Computed values

trigonal Ba8FeSi in P-3m1; a learned potential, on a structure that the potential relaxed and DFT didn't; volume of the MLFF-optimized structure without DFT optimization 50.31 Å³ per atom; MLIP formation energy (MLIP-relaxed structure, no DFT relaxation) 0.046 eV per atom; energy relative to competing phases from a machine-learning potential, on a geometry optimized with the potential but not with DFT 167 meV atom⁻¹
monoclinic Ho5Ni3B in C2/m; a learned potential, on a structure that the potential relaxed and DFT didn't; volume of the MLFF-optimized structure without DFT optimization 19.93 Å³ per atom; MLIP formation energy (MLIP-relaxed structure, no DFT relaxation) -0.320 eV per atom; energy relative to competing phases from a machine-learning potential, on a geometry optimized with the potential but not with DFT 96 meV atom⁻¹
cubic Cu3Cr4O12 in Im-3; a learned potential, on a structure that the potential relaxed and DFT didn't; volume of the MLFF-optimized structure without DFT optimization 9.50 Å³ per atom; MLIP formation energy (MLIP-relaxed structure, no DFT relaxation) -1.462 eV per atom; energy relative to competing phases from a machine-learning potential, on a geometry optimized with the potential but not with DFT 72 meV atom⁻¹
monoclinic SrY2TiO6 in P2_1; a learned potential, on a structure that the potential relaxed and DFT didn't; volume of the MLFF-optimized structure without DFT optimization 12.85 Å³ per atom; MLIP formation energy (MLIP-relaxed structure, no DFT relaxation) -3.652 eV per atom; energy relative to competing phases from a machine-learning potential, on a geometry optimized with the potential but not with DFT 79 meV atom⁻¹
orthorhombic BeAlB6 in Imma; a learned potential, on a structure that the potential relaxed and DFT didn't; volume of the MLFF-optimized structure without DFT optimization 8.26 Å³ per atom; MLIP formation energy (MLIP-relaxed structure, no DFT relaxation) 0.169 eV per atom; energy relative to competing phases from a machine-learning potential, on a geometry optimized with the potential but not with DFT 250 meV atom⁻¹
tetragonal Na2BeSiO4 in P4_2/mcm; a learned potential, on a structure that the potential relaxed and DFT didn't; volume of the MLFF-optimized structure without DFT optimization 9.34 Å³ per atom; MLIP formation energy (MLIP-relaxed structure, no DFT relaxation) -2.644 eV per atom; energy relative to competing phases from a machine-learning potential, on a geometry optimized with the potential but not with DFT 166 meV atom⁻¹ [experiment: Na2BeSiO4 (Pca21): volume 10.51 Å³/atom (diffraction)]
rhombohedral Fe3AlO6 in R3m; a learned potential, on a structure that the potential relaxed and DFT didn't; volume of the MLFF-optimized structure without DFT optimization 10.16 Å³ per atom; MLIP formation energy (MLIP-relaxed structure, no DFT relaxation) -2.116 eV per atom; energy relative to competing phases from a machine-learning potential, on a geometry optimized with the potential but not with DFT 73 meV atom⁻¹
triclinic Bi2Mg4Ni2O11 in P-1; a learned potential, on a structure that the potential relaxed and DFT didn't; volume of the MLFF-optimized structure without DFT optimization 11.46 Å³ per atom; MLIP formation energy (MLIP-relaxed structure, no DFT relaxation) -1.814 eV per atom; energy relative to competing phases from a machine-learning potential, on a geometry optimized with the potential but not with DFT 107 meV atom⁻¹
Ba3BiO3Br3 in R3m; a learned potential, on a structure that the potential relaxed and DFT didn't; volume of the MLFF-optimized structure without DFT optimization 28.01 Å³ per atom; MLIP formation energy (MLIP-relaxed structure, no DFT relaxation) -2.459 eV per atom; energy relative to competing phases from a machine-learning potential, on a geometry optimized with the potential but not with DFT 36 meV atom⁻¹
K2LiBe3P3 in P21/m; a learned potential, on a structure that the potential relaxed and DFT didn't; volume of the MLFF-optimized structure without DFT optimization 18.55 Å³ per atom; MLIP formation energy (MLIP-relaxed structure, no DFT relaxation) -0.528 eV per atom; energy relative to competing phases from a machine-learning potential, on a geometry optimized with the potential but not with DFT 74 meV atom⁻¹
hexagonal LiGeSi in P6_3mc; a learned potential, on a structure that the potential relaxed and DFT didn't; volume of the MLFF-optimized structure without DFT optimization 15.98 Å³ per atom; MLIP formation energy (MLIP-relaxed structure, no DFT relaxation) -0.020 eV per atom; energy relative to competing phases from a machine-learning potential, on a geometry optimized with the potential but not with DFT 171 meV atom⁻¹
trigonal KNa4Bi in P-3m1; a learned potential, on a structure that the potential relaxed and DFT didn't; volume of the MLFF-optimized structure without DFT optimization 33.81 Å³ per atom; MLIP formation energy (MLIP-relaxed structure, no DFT relaxation) -0.206 eV per atom; energy relative to competing phases from a machine-learning potential, on a geometry optimized with the potential but not with DFT 111 meV atom⁻¹
Fe4V3O12 in P1; a learned potential, on a structure that the potential relaxed and DFT didn't; volume of the MLFF-optimized structure without DFT optimization 10.23 Å³ per atom; MLIP formation energy (MLIP-relaxed structure, no DFT relaxation) -2.016 eV per atom; energy relative to competing phases from a machine-learning potential, on a geometry optimized with the potential but not with DFT 82 meV atom⁻¹
tetragonal MgMn2Ni4Sb in P4/mmm; a learned potential, on a structure that the potential relaxed and DFT didn't; volume of the MLFF-optimized structure without DFT optimization 13.34 Å³ per atom; MLIP formation energy (MLIP-relaxed structure, no DFT relaxation) -0.219 eV per atom; energy relative to competing phases from a machine-learning potential, on a geometry optimized with the potential but not with DFT 63 meV atom⁻¹
cubic Mg3Bi2 in Ia-3; a learned potential, on a structure that the potential relaxed and DFT didn't; volume of the MLFF-optimized structure without DFT optimization 30.64 Å³ per atom; MLIP formation energy (MLIP-relaxed structure, no DFT relaxation) -0.306 eV per atom; energy relative to competing phases from a machine-learning potential, on a geometry optimized with the potential but not with DFT 12 meV atom⁻¹ [experiment: Mg3Bi2 (La2O3 type (D5_2), P-3m1): formation enthalpy -155 kJ/mol (298 K)]
hexagonal La7B2N9 in P-6; a learned potential, on a structure that the potential relaxed and DFT didn't; volume of the MLFF-optimized structure without DFT optimization 15.76 Å³ per atom; MLIP formation energy (MLIP-relaxed structure, no DFT relaxation) -1.404 eV per atom; energy relative to competing phases from a machine-learning potential, on a geometry optimized with the potential but not with DFT 72 meV atom⁻¹
orthorhombic Y2PtSn in Amm2; a learned potential, on a structure that the potential relaxed and DFT didn't; volume of the MLFF-optimized structure without DFT optimization 24.12 Å³ per atom; MLIP formation energy (MLIP-relaxed structure, no DFT relaxation) -1.039 eV per atom; energy relative to competing phases from a machine-learning potential, on a geometry optimized with the potential but not with DFT 55 meV atom⁻¹
rhombohedral Na3Ru2O8 in R-3m; a learned potential, on a structure that the potential relaxed and DFT didn't; volume of the MLFF-optimized structure without DFT optimization 13.81 Å³ per atom; MLIP formation energy (MLIP-relaxed structure, no DFT relaxation) -1.150 eV per atom; energy relative to competing phases from a machine-learning potential, on a geometry optimized with the potential but not with DFT 75 meV atom⁻¹
SrMg3SiN4 in Cm; a learned potential, on a structure that the potential relaxed and DFT didn't; volume of the MLFF-optimized structure without DFT optimization 12.47 Å³ per atom; MLIP formation energy (MLIP-relaxed structure, no DFT relaxation) -1.047 eV per atom; energy relative to competing phases from a machine-learning potential, on a geometry optimized with the potential but not with DFT 106 meV atom⁻¹ [experiment: SrMg3SiN4 (I41/a): volume 12.40 Å³/atom (293 K, diffraction)]
tetragonal BaMnO2 in I-42d; a learned potential, on a structure that the potential relaxed and DFT didn't; volume of the MLFF-optimized structure without DFT optimization 16.53 Å³ per atom; MLIP formation energy (MLIP-relaxed structure, no DFT relaxation) -2.399 eV per atom; energy relative to competing phases from a machine-learning potential, on a geometry optimized with the potential but not with DFT 99 meV atom⁻¹
Sm4Mg14Ni3Cd3 in Pm; a learned potential, on a structure that the potential relaxed and DFT didn't; volume of the MLFF-optimized structure without DFT optimization 22.25 Å³ per atom
orthorhombic RbMnF5 in Pmmn; a learned potential, on a structure that the potential relaxed and DFT didn't; volume of the MLFF-optimized structure without DFT optimization 14.14 Å³ per atom; MLIP formation energy (MLIP-relaxed structure, no DFT relaxation) -2.620 eV per atom; energy relative to competing phases from a machine-learning potential, on a geometry optimized with the potential but not with DFT 72 meV atom⁻¹
rhombohedral Mo6MnRu in R-3m; a learned potential, on a structure that the potential relaxed and DFT didn't; volume of the MLFF-optimized structure without DFT optimization 14.98 Å³ per atom; MLIP formation energy (MLIP-relaxed structure, no DFT relaxation) 0.090 eV per atom; energy relative to competing phases from a machine-learning potential, on a geometry optimized with the potential but not with DFT 104 meV atom⁻¹
cubic Sc6Co6Ni16Al in Fm-3m; a learned potential, on a structure that the potential relaxed and DFT didn't; volume of the MLFF-optimized structure without DFT optimization 12.88 Å³ per atom; MLIP formation energy (MLIP-relaxed structure, no DFT relaxation) -0.349 eV per atom; energy relative to competing phases from a machine-learning potential, on a geometry optimized with the potential but not with DFT 36 meV atom⁻¹
BaCoTeO6 in P312; a learned potential, on a structure that the potential relaxed and DFT didn't; volume of the MLFF-optimized structure without DFT optimization 14.16 Å³ per atom; MLIP formation energy (MLIP-relaxed structure, no DFT relaxation) -1.707 eV per atom; energy relative to competing phases from a machine-learning potential, on a geometry optimized with the potential but not with DFT 20 meV atom⁻¹
monoclinic Na3Ag2Bi3Ni2O12 in Cm; a learned potential, on a structure that the potential relaxed and DFT didn't; volume of the MLFF-optimized structure without DFT optimization 13.76 Å³ per atom; MLIP formation energy (MLIP-relaxed structure, no DFT relaxation) -1.038 eV per atom; energy relative to competing phases from a machine-learning potential, on a geometry optimized with the potential but not with DFT 76 meV atom⁻¹
rhombohedral Ca4CoO5 in R-3m; a learned potential, on a structure that the potential relaxed and DFT didn't; volume of the MLFF-optimized structure without DFT optimization 12.76 Å³ per atom; MLIP formation energy (MLIP-relaxed structure, no DFT relaxation) -2.849 eV per atom; energy relative to competing phases from a machine-learning potential, on a geometry optimized with the potential but not with DFT 34 meV atom⁻¹
tetragonal Ba2VO4 in I4/mmm; a learned potential, on a structure that the potential relaxed and DFT didn't; volume of the MLFF-optimized structure without DFT optimization 14.86 Å³ per atom; MLIP formation energy (MLIP-relaxed structure, no DFT relaxation) -2.980 eV per atom; energy relative to competing phases from a machine-learning potential, on a geometry optimized with the potential but not with DFT 11 meV atom⁻¹
monoclinic Na6Si2O7 in C2/m; a learned potential, on a structure that the potential relaxed and DFT didn't; volume of the MLFF-optimized structure without DFT optimization 14.29 Å³ per atom; MLIP formation energy (MLIP-relaxed structure, no DFT relaxation) -2.402 eV per atom; energy relative to competing phases from a machine-learning potential, on a geometry optimized with the potential but not with DFT 96 meV atom⁻¹ [experiment: Na6Si2O7 (phase not stated): formation enthalpy -3583 kJ/mol, or -2.4755 eV/atom (298 K)]
cubic Cs2ZrTeO6 in Fm-3m; a learned potential, on a structure that the potential relaxed and DFT didn't; volume of the MLFF-optimized structure without DFT optimization 14.02 Å³ per atom; MLIP formation energy (MLIP-relaxed structure, no DFT relaxation) -2.075 eV per atom; energy relative to competing phases from a machine-learning potential, on a geometry optimized with the potential but not with DFT 197 meV atom⁻¹
monoclinic BeSiO3 in P2_1; a learned potential, on a structure that the potential relaxed and DFT didn't; volume of the MLFF-optimized structure without DFT optimization 9.52 Å³ per atom; MLIP formation energy (MLIP-relaxed structure, no DFT relaxation) -3.085 eV per atom; energy relative to competing phases from a machine-learning potential, on a geometry optimized with the potential but not with DFT 99 meV atom⁻¹
Nb2O5 in Immm; a learned potential, on a structure that the potential relaxed and DFT didn't; volume of the MLFF-optimized structure without DFT optimization 12.15 Å³ per atom; MLIP formation energy (MLIP-relaxed structure, no DFT relaxation) -2.656 eV per atom; energy relative to competing phases from a machine-learning potential, on a geometry optimized with the potential but not with DFT 200 meV atom⁻¹ [experiment: Nb2O5 (C2/c): volume 11.91 Å³/atom (diffraction); Nb2O5 (phase not stated): formation enthalpy -1900 kJ/mol (298 K)]